| Crystal | Space group | Method | Result | expt. |
|---|---|---|---|---|
| YMg₂Sn | P4/mmm | DFT-r2SCAN | ħω_p 4.75 eV; √⟨v_F²⟩ 8.09 ×10⁵ m/s; product of resistivity and mean free path 18.1 ×10⁻¹⁶ Ω m²; minimum plasma frequency 4.49 eV; highest plasma frequency ωp in any direction 4.88 eV; ρλ product along the best axis 17.5 ×10⁻¹⁶ Ω m² | - |
| chromium silicon tritelluride (CrSiTe₃) | R-3 | r2SCAN+rVV10 | net magnetic moment μ 0.60 μ_B/atom | saturation moment per atom 0.572 μB (single crystal, 2 K, SQUID magnetometry) |
| BiCrO₄ | P2₁/c | r2SCAN+U+rVV10 | saturation magnetic polarisation Js 0.14 T | - |
| V2CoRh | P4/mmm | DFT-r2SCAN | magnitude of CQ(Co) 5.15 MHz; highest NQR transition frequency for Co 1.10 MHz; Vzz at the Rh nucleus 6.06 ×10²¹ V/m²; ηQ(Rh) 0.00 | - |
| PdAu3F9 | Cc | DFT-r2SCAN | DOS at the Fermi level 0.072 per eV per atom | - |
| Nb₂Se₂IBr | Imm2 | r2SCAN+rVV10 | V/N 25.0 Å3/atom | - |
| LaCo₆Ge₆ | P6/mmm | DFT-r2SCAN | DOS at the Fermi level 0.23 per eV per atom | - |
| AgAuSe₄ | P2/c | DFT-r2SCAN | electron occupation of the 4d subshell per silver atom 9.8; occupied Ag 4d band center relative to the valence band maximum -3.85 eV; electron occupation of the 5d subshell per gold atom 9.3; occupied Au 5d band center relative to the valence band maximum -4.93 eV; electron occupation of the 4p subshell per selenium atom 4.3; occupied Se 4p band center relative to the valence band maximum -3.52 eV | - |
| CsAgRuCl₆ | C2 | r2SCAN+rVV10 | effective electron mass at 20° to the [101] direction 10 m0; effective electron mass at 15° to the [10−1] direction 34 m0 | - |
| Sr₃Mn₂NbO₉ | P-3m1 | DFT-HSE06 | computed band-gap energy 1.65 eV | - |
| RhPd₅Pt₆ | Immm | DFT-r2SCAN | mean Bader charge on rhodium atoms 0.30 e; mean Bader charge on palladium atoms 0.13 e; mean Bader charge on platinum atoms -0.16 e | - |
| Rb₃As₂Cl₉ | P-3m1 | r2SCAN+rVV10 | occupied Cl 3p band center relative to the valence band maximum -2.64 eV | - |